LDA predicts that ordered NiGa0.5Al0.5 (P4/mmm, tetragonal) (-2% (110) biaxial strain) has a mean atomic volume of 11.3 Å³/atom.
PBEsol gives AlScLu2O6 (I4/m, tetragonal) (at p = 16 GPa) a mean atomic volume of 10.1 Å³/atom.
MACE-MPA-0 (machine-learned potential) predicts that Al3B2P2As3 (R3m) (-2% biaxial strain in the (11-20) plane) has a mean atomic volume of 18.3 Å³/atom.
PBE predicts that Zn3Cd3C2Se2 (Cmm2, orthorhombic) has a mean atomic volume of 19.1 Å³/atom.
MACE-MPA-0 (machine-learned potential) predicts that ordered Si0.125Ge0.875 (P-43m, cubic) has a mean atomic volume of 22.9 Å³/atom.
SevenNet-0 (machine-learned potential) predicts that ordered Sc0.75In0.25N (Cmmm, orthorhombic) ([001] axis strained uniaxially by -2%) has a mean atomic volume of 11.7 Å³/atom.
PBE gives Ga2La (P6/mmm, hexagonal) (+0.5% (0001) biaxial strain) a mean atomic volume of 24.3 Å³/atom. Measurements on unstrained Ga2La (P6/mmm) find a volume of 23.71 Å³/atom (diffraction).
PBEsol+D3(BJ) gives AlGa2As3 (P3m1, trigonal) a mean atomic volume of 22.5 Å³/atom.